compound; symmetry; case; functional; remark; ionisation energy [eV]; expt.
Li4CdP2; R-3m; (11-20) surface, 4.4 Å film; HSE06@PBE; -; 4.29; -
(11-20)-oriented AgBr2Cu surface; R3m; t_film = 8.4 Å; DFT-PBE; -; 5.21; -
(110)-oriented zinc-blende GaP surface; F-43m; t_film = 5.8 Å; DFT-r2SCAN; -; 5.65; ionisation energy = 6.01 eV ((110) face)
InGaAl2N4; P3m1; (11-20) surface, 6.5 Å film; DFT-PBE; -; 5.50; -
Ga2TeSe; -; sheet; revPBE+D3(BJ); doubtful; 5.28; -
(100)-oriented BaHfTe3 surface; Pnma; t_film = 4.0 Å; DFT-PBE; -; 4.38; -
(11-20)-oriented ClF3Sr2 surface; R3m; t_film = 6.3 Å; DFT-PBE; -; 6.13; -
(0001)-oriented α-quartz O2Si surface; -; t_film = 7.3 Å; DFT-PBE; -; 8.58; O2Si (amorphous): ionisation energy = 9.4 eV
α-GeSe; -; 2D form, 3 layers thick; RPBE; -; 4.37; GeSe (orthorhombic (GeS-type, Pnma)): ionisation energy = 5.47 eV (photoemission)
rock-salt CsCl; Fm-3m; (001) surface, 3.4 Å film; DFT-HSE06; -; 6.52; CsCl (Pm-3m): ionisation energy = 7.71 eV (photoelectric threshold)
(11-20)-oriented Cd2MgS4Zn surface; P3m1; t_film = 10.0 Å; DFT-PBE; -; 6.00; -
CO4Si; -; (010) slab, approximately 8 Å thick, indexed in the unit cell of the ordered structure; rVV10; -; 8.60; -
(010)-oriented N2OSiTi surface; Cc; t_film = 8.7 Å; DFT-HSE06; -; 5.84; -
InGaAlP3; Cm; (010) surface, 6.0 Å film; DFT-PBE; -; 5.47; -
CsRbAu2Se2; -; (010) film, about 11 Å thick (on the ordered crystal's own axes), with Ag for the outermost Rb; DFT-PBE; -; 4.57; -
ZnTe; F-43m; (110) surface, 17.3 Å film; PBE0@PBE; -; 6.02; ionisation energy = 5.76 eV ((110) face)
LiOH; P4/nmm; sheet, 3 layers; HSE06@PBE; -; 6.36; -
(11-20)-oriented AuInTe2 surface; P3m1; t_film = 9.1 Å; DFT-PBEsol; -; 5.10; -
Ta2O5; Cmmm; (010) surface, 13.1 Å film; DFT-PBE; -; 5.61; -
SnGe; F-43m; (110) surface, 6.5 Å film, hydrogen-capped; PBE+D3(BJ); -; 4.60; -
GeI2Y2; R-3m; 2D form, 3 layers thick; DFT (LDA); -; 4.72; -
(110)-oriented B1 ClLi surface; -; t_film = 3.6 Å; HSE06+D3(BJ); -; 7.97; -
(11-20)-oriented ordered Cd0.25Zn0.75O surface; P3m1; t_film = 5.0 Å; DFT-PBE; -; 5.88; -
(100)-oriented AsGa5NP3 surface; Imm2; t_film = 3.8 Å; r2SCAN+D4; -; 5.18; -
(010)-oriented ordered GaP0.25As0.75 surface; Cm; t_film = 10.1 Å; HSE06@PBE; -; 5.40; -
(010)-oriented S3SeTeZn5 surface; Imm2; t_film = 5.9 Å; DFT-r2SCAN; -; 5.32; -
SSeZr; P3m1; 2D form, 2 layers thick; PBE+D3(BJ); -; 5.72; -
In4P2AsSb; Cm; (010) surface, 6.4 Å film; DFT-PBEsol; -; 4.96; -
MoSeTe; P6_3mc; 2D form, 3 layers thick; HSE06@PBE; doubtful: the step to a band edge, which was taken from another method's bands, may not hold here; 5.63; -
(100)-oriented O6SnSr2Ti surface; I4/m; t_film = 5.6 Å; DFT-r2SCAN; -; 5.63; -
(10-10)-oriented LaO3Y surface; R32; t_film = 5.2 Å; WC; -; 3.82; -
(11-20)-oriented ordered Ga0.5Al0.5P surface; P3m1; t_film = 7.8 Å; PW91; -; 5.66; -